{"formula": "R-Nb2O5", "case": "[010]–[001] shear strain: +1.8%", "measured": "unstrained Nb2O5 (phase not stated): band gap = 3.49 eV (approximate)", "xc": "HSE06", "theoretical band gap [eV]": 3.72}
{"formula": "Pb5Ge2Si3", "sg": "R3m", "case": "on the lattice of Sn5Ge2Si3", "xc": "MS1", "theoretical band gap [eV]": 0.00}
{"formula": "Au2Br3IRb6", "sg": "C2, #5", "xc": "HLE16", "theoretical band gap [eV]": 4.26}
{"formula": "1T-Se2Sn", "sg": "P-3m1, #164", "case": "[11-20]–[0001] shear strain: +2.25%", "measured": "unstrained Se2Sn (P-3m1): band gap = 1.02 eV", "xc": "SCAN0", "theoretical band gap [eV]": 2.21}
{"formula": "ZnSnTeO6", "sg": "P312", "case": "on the lattice of CdSnTeO6", "xc": "HSE06", "theoretical band gap [eV]": 2.83}
{"formula": "Al5N2P3", "sg": "R3m, #160", "xc": "r2SCAN", "theoretical band gap [eV]": 0.27}
{"formula": "LaBi4AgS8", "sg": "R3m", "case": "on the lattice of LaIn4AgS8", "xc": "HSE06", "theoretical band gap [eV]": 1.83}
{"formula": "AlAuSe2", "sg": "R-3m, #166", "case": "at the lattice parameters of AuAlS2", "xc": "HSE03+SOC", "theoretical band gap [eV]": 1.30}
{"formula": "HfIn4O8", "sg": "C2/m, #12", "xc": "HSE06", "theoretical band gap [eV]": 3.25}
{"formula": "BeO", "sg": "P42/mnm", "case": "+4.5% biaxial strain in the (110) plane, other dimensions held", "measured": "unstrained BeO (wurtzite, P63mc): band gap = 10.6 eV", "xc": "r2SCAN0", "theoretical band gap [eV]": 9.39}
{"formula": "Cd2Hg3Se8Zn3", "sg": "P3m1, #156", "xc": "vdW-DF-cx", "theoretical band gap [eV]": 0.00}
{"formula": "Cs2Cd2OSe2", "sg": "C2/m", "xc": "DD-PBE0", "theoretical band gap [eV]": 2.98}
{"formula": "TiV2C", "sg": "Cmcm", "xc": "r2SCAN", "theoretical band gap [eV]": 0.00}
{"formula": "CuO2Tl", "sg": "R-3m, #166", "xc": "r2SCAN+rVV10", "theoretical band gap [eV]": 0.00}
{"formula": "BaMg2Sb2", "sg": "C2/c, #15", "xc": "TPSSh", "theoretical band gap [eV]": 1.64}
{"formula": "K2Li2MgTe4Zn", "sg": "Cm, #8", "xc": "DD-r2SCANH", "theoretical band gap [eV]": 2.71}
{"formula": "Hf2NiSi2", "sg": "Immm", "case": "on the lattice of Hf2PdSi2", "xc": "r2SCAN+rVV10", "theoretical band gap [eV]": 0.00}
{"formula": "Ga2Hf3N2Nb", "sg": "P3m1, #156", "xc": "PBEsol", "theoretical band gap [eV]": 0.00}
{"formula": "B4HfY", "sg": "P6/mmm, #191", "xc": "HSE06", "theoretical band gap [eV]": 0.00}
{"formula": "CuGaSr", "sg": "P4/nmm, #129", "xc": "HSE06", "theoretical band gap [eV]": 0.00}
{"formula": "LaAuSbH", "sg": "P3m1", "xc": "DD-r2SCANH", "theoretical band gap [eV]": 0.57}
{"formula": "S2Sb6SeZn3", "sg": "Cm, #8", "xc": "r2SCAN+D3(BJ)", "theoretical band gap [eV]": 0.55}
{"formula": "HgMg3S4", "sg": "P-43m, #215", "case": "under an applied pressure of 3 GPa", "xc": "GW (G0W0 from PBE)", "theoretical band gap [eV]": 3.39}
{"formula": "CaGaIrZn", "sg": "R3m, #160", "xc": "HSE06", "theoretical band gap [eV]": 0.00}